Computed values

1. ordered MoS0.75Se1.25 (#156), neutral missing sulfur atom (site 3 of 3), cell size N_atoms = 36: GFN1-xTB (tight binding) (remark: doubtful: it relaxed to a cell whose proportions differ from the given one's by over 8%) calculated largest eigenvalue gap in the neighborhood of the Fermi level 0.240 eV, calculated HOMO-LUMO energy gap ΔE_HL 0.085 eV
2. BaTiSO2 (P4/mmm): BLYP mean atomic volume 17.2 Å³/atom
3. beta-tin-type InSb (I-4m2), (100) surface, 11.9 Å film: PET-OMat-S (machine-learned potential) surface formation energy 0.24 J/m2
4. ordered W0.5Mo0.5S1.5Se0.5 (#8): DFT-PBE calculated band gap 0.96 eV
5. (010)-oriented MgCdZn4O6 surface (#8), 5.0 Å thick: DFT-PBE conduction band minimum below the vacuum level 4.56 eV
6. scheelite-type PbMoO4, tantalum-for-molybdenum substitution, 1/4 substitution: DFT-r2SCAN lattice parameter a 5.425 Å, c lattice constant 11.85 Å, average of the 4 shortest interatomic distances from the doping site 1.869 Å, relative change in volume per atom -2.872 %
7. ordered HfTe0.25Se1.5S0.25 (#156): PBE+D3(BJ) mean atomic volume 24.7 Å³/atom
8. (010)-oriented ordered Ta0.5Nb0.5As0.5P0.5 surface (#44), 10.2 Å thick: DFT-PBE vacuum work function 4.69 eV
9. (11-20)-oriented ordered In0.2Al0.8P0.6As0.4 surface (#160), 6.0 Å thick: r2SCAN+rVV10 conduction band minimum below the vacuum level 4.98 eV
10. (0001)-oriented hcp Na surface, 6.2 Å thick: RPBE (remark: doubtful: it includes the strain energy of another functional's geometry) surface formation energy 0.18 J/m2; vs experimental value: Na (bcc, Im-3m): mean surface energy 0.273 J/m² (polycrystal, ultrasonic measurement)
11. Co2PdNi2 (I4mm), (110) surface, 7.1 Å film: DFT (LDA) magnetic moment 1.04 μ_B/atom
12. (110)-oriented CaSO4 surface (#216), 9.0 Å thick: MACE-MPA-0 (machine-learned potential) surface formation energy 0.42 J/m2
13. ordered SrBr0.5ClI0.5 (#187): DFT-r2SCAN density ρ 2.829 g/cm^3, mean nearest-neighbour distance 2.947 Å, lattice parameter a 5.021 Å, c lattice constant 12.18 Å, average distance from Br to its 2 nearest neighbors 2.929 Å, average distance from Cl to its 2 nearest neighbors 2.899 Å
14. (0001)-oriented D019 Ti3Al surface, 6.9 Å thick: EAM (force field) surface formation energy 1.25 J/m2
15. (11-20)-oriented CuInS2 surface (#156), 3.9 Å thick: PBE+D3(BJ) (remark: doubtful: it includes the strain energy of another functional's geometry) surface formation energy 0.48 J/m2
16. Hf4SnGeSi2O16 (P-4m2): DFT-PBEsol mean atomic volume 11.6 Å³/atom
17. (10-10)-oriented wurtzite Si0.5Ge0.5 surface (#186), hydrogen-terminated film, 13.5 Å thick: DFT-PBE (remark: doubtful: it includes the strain energy of another functional's geometry) surface energy referenced to the bulk and molecular H2 0.217 J/m2
18. rock-salt ZnO (Fm-3m): WC mean atomic volume 9.7 Å³/atom; vs experimental value: ZnO (P63mc): volume 11.90 Å³/atom (298 K, diffraction)
19. (0001)-oriented ordered W0.25Mo0.75 surface (#166), 4.6 Å thick: DFT-r2SCAN (remark: doubtful: it includes the strain energy of another functional's geometry) surface formation energy 3.29 J/m2
20. (010)-oriented PtCu3 surface (#12), 5.4 Å thick: DFT-PBEsol (remark: doubtful) mean density of states in a window of roughly ±0.2 eV centred on E_F 0.401 states/eV per atom
21. TiRuO4 (P-421m), (100) surface, 4.7 Å film: MACE-MPA-0 (machine-learned potential) surface formation energy 0.92 J/m2
22. ordered In0.5Ga0.5Se0.5Te0.5 (#160), nanosheet, 2L: r2SCAN+D3(BJ) (remark: doubtful) conduction band minimum below the vacuum level 3.52 eV
23. YRu2Si2 (I4/mmm), neutral Y vacancy, 25-atom cell: rSCAN mean density of states in a window of roughly ±0.4 eV centred on E_F 0.475 states/eV per atom
24. TiNbB2 (#38), neutral boron self-interstitial, 28-site supercell, all Δμ = 0 relative to the elemental phases: AM05 (remark: doubtful: it includes the strain energy of another functional's geometry) E_f 1.96 eV